DFT results

With CAM-B3LYP, we obtain for In7GaP7Sb (Cm) a calculated max. energy gap near E_F of 2.902 eV and a calculated energy of the lowest unoccupied state relative to the highest occupied state of 2.902 eV.
Calculations on Mg₂Ac₄Ni₂O₁₁N (No. 6) (far configuration) with r²SCAN+rVV10 yield a calculated max. energy gap near E_F of 0.472 eV and a calculated energy of the lowest unoccupied state relative to the highest occupied state of 0.472 eV.
As measured, undoped In2Ge2O7 (C2/m) has a band gap of 4.43 eV. With SCAN0, we obtain for Au substituting for Ge in In2Ge2O7 (Fd-3m) (1 in 8) a calculated max. energy gap near E_F of 3.172 eV, a calculated energy of the lowest unoccupied state relative to the highest occupied state of 3.172 eV, a net magnetic moment of the simulation cell (spin only) of 1 μB and a maximum spin magnetic moment on a single atom of 0.391 μB.
With mTASK, we obtain for Hf substituting for Bi in Bi2O2Te (I4/mmm) (1 in 10) a calculated max. energy gap near E_F of 0.798 eV and a calculated energy of the lowest unoccupied state relative to the highest occupied state of 0.000 eV.
With GW (G0W0@PBEsol), we obtain for a neutral Te vacancy defect (next to 2 Cd and 2 Pb) in PbCd₅S₃Te₃ (No. 8) (cell size N_atoms = 36) a calculated max. energy gap near E_F of 1.002 eV and a calculated energy of the lowest unoccupied state relative to the highest occupied state of 1.002 eV.
Experimentally, TiO2 (Pbcn) has a band gap of 3.18 eV (powder, nanostructure, valence-loss EELS and UV-VIS diffuse reflectance). With HSE06, we obtain for substitutional Pt on the Ti site in titania-II (No. 60) (substituted fraction x = 1/8) a calculated max. energy gap near E_F of 3.142 eV and a calculated energy of the lowest unoccupied state relative to the highest occupied state of 3.142 eV.
Calculations on a neutral Ir-on-Ge antisite defect in CuIrGeS₄ (No. 74) (cell size N_atoms = 28) with DD-r²SCANH yield a calculated max. energy gap near E_F of 1.233 eV and a calculated energy of the lowest unoccupied state relative to the highest occupied state of 0.000 eV.
In experiments on HgO (Pnma), the band gap is 2.19 eV (photoconductivity). Calculations on montroydite (mercury(II) oxide) with HSE06+D3(BJ) yield a calculated max. energy gap near E_F of 2.446 eV and a calculated energy of the lowest unoccupied state relative to the highest occupied state of 2.446 eV.